| crystal | space group | system | functional | remark | result | lab value |
|---|---|---|---|---|---|---|
| Ta7Co | Im-3m | - | LDA | - | density of states within about 0.2 eV of the Fermi level 1.110 states/eV per atom | - |
| Ge$_{3}$Ni$_{2}$Ru$_{2}$Si | Pm, no. 6 | - | WC | - | density of states within about 0.2 eV of the Fermi level 0.352 states/eV per atom | - |
| Nb6FeBi2 | P-62m | -4.5% biaxial strain in the (11-20) plane | LDA | - | density of states within about 0.2 eV of the Fermi level 0.850 states/eV per atom | - |
| MnTe | I4/m, no. 87 | - | GGA-PBEsol | - | density of states within about 0.2 eV of the Fermi level 0.713 states/eV per atom; spin polarisation near the Fermi level -17.74 %; largest spin moment on one atom 2.651 μB | MnTe (P63/mmc): ordered moment = 4.35 μB (single crystal, for Mn, single-crystal neutron diffraction at 90 K) |
| Cr$_{7}$V | I4/mmm, no. 139 | under an applied pressure of 4 GPa | LDA | - | density of states within about 0.2 eV of the Fermi level 0.613 states/eV per atom | - |
| AlCoCuRu | P4mm, no. 99 | applied [001]–[110] shear of +2.25% | HSE | doubtful: the run may have ended in a false, metastable or unconverged electronic or spin state | density of states within about 0.2 eV of the Fermi level 0.354 states/eV per atom; spin polarisation near the Fermi level -44.48 %; largest spin moment on one atom 1.767 μB | - |
| TiCoGa2 | Cmcm | on the lattice of ZrCoGa2 | LDA | - | density of states within about 0.2 eV of the Fermi level 0.624 states/eV per atom | - |
| HfTaSnS6 | P3m1 | - | OFR2 | - | density of states within about 0.2 eV of the Fermi level 0.263 states/eV per atom | - |